We ran PBEsol on GaAlO3 (space group R3c) ((0001) in-plane biaxial strain of -0.75%) and found that its volume is 9.0 A^3/atom.
Experimentally, unstrained HfC (Fm-3m) has a bulk modulus of 242 GPa (room-temperature experiment of Brown et al. 1966). When HfC (space group Fm-3m) (on the lattice of TaC) is calculated with PET-OMat-S (machine-learned potential), the bulk elastic modulus is 370 GPa.
We ran CHGNet 0.3.0 (machine-learned potential) on GaAlP2 (space group R3m) ((0001) in-plane biaxial strain of -3.6%) and found that its volume is 20.3 A^3/atom.
In experiments on BaO2 (I4/mmm), the volume is 16.33 Å³/atom (diffraction). When BaO2 (space group I41/amd) is calculated with PBEsol (remark: doubtful), the volume is 24.5 A^3/atom.
We ran PBEsol on LiNbCl6 (lithium hexachloroniobate) (space group R-3) and found that its volume is 22.9 A^3/atom.
When ScCrB4 (space group Pbam) is calculated with PBE, the a-axis lattice constant is 5.811 Å, the length of lattice vector b is 11.21 Å and the cell parameter along the c axis is 3.301 Å.
When Hf2ZrNbO8 (space group P-4m2) ((110) in-plane biaxial strain of +1%) is calculated with PBEsol, the volume is 10.9 A^3/atom.
When a sheet of WMoSe4 (+1% biaxial strain in its plane) is calculated with PBEsol (remark: without LO-TO splitting), the highest optical phonon frequency at Γ is 340 cm⁻¹.
When GaAlNP (space group Pmm2) (-0.5% uniaxial strain along [100]) is calculated with PBE, the density of states at the Fermi level is 0.034 states/eV per atom, the total energy per atom referenced to zero strain is 0.241 meV/atom and the uniaxial tensile stress (negative in compression) is -0.938 GPa.
When InGaP2 (space group Cm) (under uniaxial strain of +0.75% in the [100] direction) is calculated with PBE, the direction-averaged hole mass mh (harmonic mean) is 0.174 m0, the total energy per atom referenced to zero strain is 0.394 meV/atom and the uniaxial tensile stress (negative in compression) is 0.750 GPa.
When ScInGa2O6 (space group R3) (R3 ordered phase, 50% dissimilar pairs) is calculated with revTPSS, the calculated Eg is 2.81 eV.
When Y2ScAlO6 (space group P4/mmm) is calculated with SCAN, the calculated minimum direct band gap is 2.908 eV.
When MnFeCo2Ni4 (space group Pmm2) (+0.5% biaxial strain in the (010) plane) is calculated with PET-OMat-S (machine-learned potential), the total energy per atom referenced to zero strain is 0.336 meV/atom and the mean in-plane stress σ∥ (positive = tensile) is 0.954 GPa.
When TiGeSi (space group P2) is calculated with PBE, the volume is 15.1 A^3/atom.
We ran LDA on GeSi2N4 (space group R3m) and found that its calculated minimum direct band gap is 2.602 eV.
We ran PET-OMat-S (machine-learned potential) on RuCoNi (space group I4mm) and found that its VRH shear modulus G is 111.5 GPa, its E_VRH is 279.2 GPa, its elastic stiffness coefficient c11 is 356.4 GPa, its elastic stiffness coefficient c12 is 74.44 GPa, its elastic stiffness coefficient c13 is 144.8 GPa and its elastic stiffness coefficient c33 is 249.7 GPa.